HfTaNbN3 (P21/m), -2.4% uniaxial strain along [100], other dimensions held
functional: PET-OMat-S (machine-learned potential)
energy relative to the unstrained cell: 8.865 meV/atom
uniaxial stress, positive in tension: -10.71 GPa

ZnSnSb2 (I-42d), +1.2% biaxial strain in the (001) plane
functional: PBEsol
volume: 31.4 Å³ per atom

Ga7N6As (R3m)
functional: LDA
volume: 12.4 Å³ per atom

fluorite CdF2 (Fm-3m), at 1.5 GPa
functional: GW (G0W0 from PBE)
computed smallest direct gap: 6.401 eV
experimental value: CdF2 (Fm-3m) at ambient pressure: smallest direct gap 8.7 eV

ordered Hg0.2Cd0.8Te (I-4)
functional: LAK
hole mass (harmonic mean over directions): 0.180 m_e

rutile MnF2
functional: HSE03
computed band gap: 4.58 eV
experimental value: band gap 9.0 eV (rutile)

Ag3Sb (P-6m2), +2% biaxial strain in the (0001) plane, other dimensions held
functional: LAK
remark: doubtful
density of states within about 0.2 eV of the Fermi level: 0.327 states/eV per atom
mean Fermi velocity: 10.29 10⁵ m/s

SnMoO5 (Amm2)
functional: PBEsol
volume: 13.9 Å³ per atom